DFT results

PBEsol run on La3Ir8Ag [R3m, No. 160], (0001) biaxial strain, ε = -0.75% finished: cell parameter a = 5.318 angstrom, unit-cell parameter c = 26.54 angstrom, crystal density = 15.81 g cm⁻³, average nearest-neighbor distance ⟨dNN⟩ = 2.763 angstrom, shortest La nearest-neighbour distance = 3.055 angstrom, maximum distance from La to its first-shell neighbors = 3.746 angstrom
SevenNet-l3i5 (machine-learned potential) run on Pb6HgZnTe8 [P2/m] finished: Hill shear modulus = 13.05 GPa, Young's modulus E in the Hill approximation = 32.35 GPa
PBE run on AuNiSn2 [P-3m1, No. 164] finished: E_form = -0.23 eV/atom
PBEsol run on Sn2Cu5Te7 [C2], -1% uniaxial strain along [001] finished: near-Fermi-level density of states (DOS, window half-width ≈ 0.4 eV) = 0.269 states/eV per atom, E_strain = 0.305 meV atom⁻¹, stress along the uniaxial loading direction (positive for tension) = -0.405 GPa
r2SCAN+D4 run on InB2As3 [P-6m2, No. 187], under 4 GPa finished: near-Fermi-level density of states (DOS, window half-width ≈ 0.4 eV) = 0.269 states/eV per atom
PBE run on Fe3Rh3AsP2 [Pm, No. 6], [010] axis strained uniaxially by +0.75% finished: net magnetic moment μ = 0.69 μB/atom
PBEsol run on Sn2ZrSe6, free-standing 2D crystal finished: E_form = -0.61 eV/atom
LDA run on Sr2CaZr3O9 [P4/mmm, No. 123], under 4.5 GPa (remark: doubtful) finished: directionally averaged hole effective mass (harmonic mean) = 1.211 m_e
AM05 run on BaSrRu2O6 [Imm2, No. 44] finished: near-Fermi-level density of states (DOS, window half-width ≈ 0.2 eV) = 0.568 states/eV per atom, spin polarisation near the Fermi level = -6.14 %, maximum local spin moment = 1.063 μ_B
PBE run on cubic BaZrO3 [Pm-3m], at 12 GPa finished: theoretical minimum vertical band gap = 3.479 eV [expt.: BaZrO3 (cubic perovskite, Pm-3m) at ambient pressure: smallest direct gap = 5.3 eV (Γ-Γ)]
PBEsol run on VOCl, free-standing 2D crystal finished: near-Fermi-level density of states (DOS, window half-width ≈ 0.2 eV) = 0.796 states/eV per atom, spin polarisation near the Fermi level = 99.95 %, maximum local spin moment = 1.848 μ_B
SevenNet-l3i5 (machine-learned potential) run on Mn3ZnC [Pm-3m, No. 221] finished: mean atomic volume = 11.6 Å^3/atom
LDA run on Ti4CdSnC2 [P-6m2, No. 187], (0001) biaxial strain, ε = +1.2% finished: near-Fermi-level density of states (DOS, window half-width ≈ 0.2 eV) = 0.419 states/eV per atom, E_strain = 3.589 meV atom⁻¹, mean biaxial stress (tension positive) = 4.067 GPa
PBEsol run on MnO [R-3m, No. 166], uniaxial strain ∥ [11-20]: +2%, transverse dimensions constant finished: directionally averaged hole effective mass (harmonic mean) = 0.711 m_e, maximum local spin moment = 4.277 μ_B, E_strain = 2.976 meV atom⁻¹, stress along the uniaxial loading direction (positive for tension) = 4.949 GPa [expt.: unstrained MnO (R-3m): ordered moment = 4.61 μB (for Mn, 2 K, neutron powder diffraction)]
PBE run on TaGe [F-43m, No. 216] finished: mean atomic volume = 25.0 Å^3/atom
HSE06@PBE run on ordered W0.5Mo0.5O3 [P2_1/m, No. 11], (001) biaxial strain, ε = +3% finished: theoretical minimum vertical band gap = 1.724 eV